First-principles data

DFT-PBE gives HfTi3O8 (#12) (+2.4% equibiaxial strain in (001)) a maximum distance from Ti to its first-shell neighbors of 2.046 Å and a relative change in the (001) interplanar spacing of -2.845 %.
DFT-PBEsol gives marcasite-type ruthenium diantimonide (+1.5% equibiaxial strain in (100)) a cell length a of 5.893 Å, a b-axis length of 6.760 Å, a unit cell dimension c of 3.223 Å, a ρ of 8.912 g/cc, an average nearest-neighbor distance ⟨d_NN⟩ of 2.637 Å and a min. Ru–1NN distance of 2.637 Å. When RuSb2 (Pnnm) is measured, a = 5.951, b = 6.674, c = 3.179 Å (X-ray diffraction, on the paper's own axes). When unstrained RuSb2 (loellingite, Pnnm) is measured, the density is 9.063 g/cm³ (298 K).
DFT-PBE predicts that HfZr4N5 (Immm) has a density of states within about 0.2 eV of the Fermi energy of 0.318 states/eV per atom.
DFT-PBE gives LaYCr2O6 (#146) (+2% uniaxial deformation along [0001]) a cell length a of 5.493 Å, a unit cell dimension c of 13.37 Å, a ρ of 6.100 g/cc, an average nearest-neighbor distance ⟨d_NN⟩ of 2.049 Å, a min. Cr–1NN distance of 1.977 Å and a maximum distance from Cr to its first-shell neighbors of 2.005 Å.